Simulation summary

[HSEsol] monoclinic disilver carbonate, at 8 GPa: calculated min. direct gap = 2.647 eV
[HISS+SOC] AlSiTe₃ (P3̄1m), on the lattice of InSiTe3: calculated min. direct gap = 1.936 eV
[r²SCAN+D3(BJ)-ATM] Cs2NaLi3F6 (C2) (remark: doubtful): directionally averaged hole effective mass (harmonic mean) = 1.739 m_e
[optB88-vdW] CsBi2F7 (Cmmm), +1.5% uniaxial strain along [001]: atomic volume = 20.4 Å³/atom
[GGA-PBEsol] ZnMgO₂ (Cmmm), -1.5% biaxial strain in the (001) plane: minimum optical phonon frequency ω_min at the Γ point (imaginary modes negative) = 62.95 cm-1, lattice thermal conductivity at room temperature, averaged over x, y and z = 25.11 W/(m K), Tr(κL)/3 at room temperature with zero isotopic mass variance = 26.66 W/(m K)
[GGA-PBEsol] Bi₂CaSrO₆ (R3), -2.25% biaxial strain in the (10-10) plane: E_strained − E_unstrained = 6.484 meV atom⁻¹, mean in-plane stress σ∥ (positive = tensile) = -3.108 GPa
[GGA-PBEsol] Nb3WSn2 (Amm2): minimum optical phonon frequency ω_min at the Γ point (imaginary modes negative) = 98.05 cm-1
[r²SCAN] Cu₂PtMg (P4/mmm): atomic volume = 13.5 Å³/atom
[HSE] Cd3Ga3Sb3Se2S (Cm): ΔHf = -0.50 eV atom⁻¹
[LDA] 4H-SiC (P63mc), at 15 GPa: calculated E_gap = 2.19 eV [observed: SiC (4H, P63mc) at ambient pressure: band gap 3.1 eV (298 K)]
[GGA-PBEsol] ZrBa₂Li₂S₅ (C2/m), -1% biaxial strain in the (001) plane (remark: without LO-TO splitting): top zone-centre optical mode = 467 cm-1
[GGA-PBEsol] CsK4F5 (C2/m): relative permittivity εr (electronic contribution, averaged over directions) = 2.130, static refractive index n(0) averaged over directions = 1.459
[MS1] Pb5Ge2Si3 (R3m) (remark: doubtful: it includes the strain energy of another functional's geometry): ΔHf = 0.37 eV atom⁻¹
[HISS+SOC] Ag₂Te₂S (C2/m): calculated E_gap = 0.00 eV
[TPSS] InWO₄ (Cmmm), +2% biaxial strain in the (001) plane: density of states within about 0.2 eV of the Fermi energy = 0.199 states/eV per atom, E_strained − E_unstrained = 8.187 meV atom⁻¹, mean in-plane stress σ∥ (positive = tensile) = 5.567 GPa
[r²SCAN] GaAl₂Zn₃Ir₆ (Immm), +3.6% shear strain between [001] and [010] (remark: without LO-TO splitting): top zone-centre optical mode = 352 cm-1
[GGA-PBEsol] ZnAgPdSc (F4̄3m): density of states within about 0.2 eV of the Fermi energy = 0.525 states/eV per atom, mean carrier speed at the Fermi energy = 6.171 10⁵ m/s, shear modulus (VRH average) = 28.45 GPa, Hill Young's modulus EH = 79.11 GPa, C11 = 136.0 GPa, C12 = 112.7 GPa
[HSE] Cu₂Rh (P3̄m1): ΔHf = 0.02 eV atom⁻¹
[AM05] LiAs₃O₈ (C2/m): atomic volume = 11.9 Å³/atom
[PET-OMat-S (machine-learned potential)] Al₆FeMn₃ (Amm2): ΔHf = -0.25 eV atom⁻¹
[GGA-PBEsol] ScCsSSe (R3m): minimum optical phonon frequency ω_min at the Γ point (imaginary modes negative) = 66.10 cm-1, relative permittivity εr (electronic contribution, averaged over directions) = 6.595, lattice thermal conductivity at room temperature, averaged over x, y and z = 2.901 W/(m K), κL perpendicular to c at room temperature = 3.202 W/(m K), lattice contribution to the c-axis thermal conductivity at room temperature = 2.300 W/(m K), Tr(κL)/3 at room temperature with zero isotopic mass variance = 2.923 W/(m K)
[BLYP] RbAgCaH4 (I4mm): atomic volume = 20.0 Å³/atom
[HSEsol] CaNa₂SiSe₄ (I4̄2m): calculated min. direct gap = 3.008 eV
[BEEF-vdW] NiAs-type AlAs (P63/mmc), -1% uniaxial strain along [0001]: atomic volume = 18.6 Å³/atom [observed: unstrained AlAs (F-43m): volume 22.67 Å³/atom (diffraction)]
[GGA-PBEsol] La3NOS2 (C2/m): relative permittivity εr (electronic contribution, averaged over directions) = 6.356, static refractive index n(0) averaged over directions = 2.521
[MS2] AlB2-type manganese diboride: magnetic moment = 0.00 μB per atom [observed: saturation moment per atom 0.0833 μB (AlB2 type, bulk magnetic measurements)]
[r²SCAN] SnY₃Mg₂ (P3̄m1): (ρλ)_c = 20.75 10⁻¹⁶ Ω m²
[PET-OMat-S (machine-learned potential)] Ni4GaGe3 (Im-3m): ΔHf = -0.13 eV atom⁻¹
[HISS] Mg3Ti4Al (P4/mmm): density of states within about 0.2 eV of the Fermi energy = 0.395 states/eV per atom
[GFN1-xTB (tight binding)] B₄P₃Sb (P3m1), +0.5% uniaxial strain along [1-100]: E_strained − E_unstrained = 0.314 meV atom⁻¹, uniaxial normal stress (compression negative) = 1.528 GPa
[GGA-PBEsol] CuTi₃Zr₃Se₂ (P6̄2m): minimum optical phonon frequency ω_min at the Γ point (imaginary modes negative) = 130.6 cm-1, phonon-induced electrical resistivity parallel to the basal plane at room temperature = 132.1 uOhm cm, phonon-limited resistivity along the c axis at room temperature = 20.64 uOhm cm, electron-phonon interaction constant lambda = 0.242, average distance an electron travels between collisions at room temperature = 5.535 nm
[MS0] CuPdSr₂ (R3m): ΔHf = -0.34 eV atom⁻¹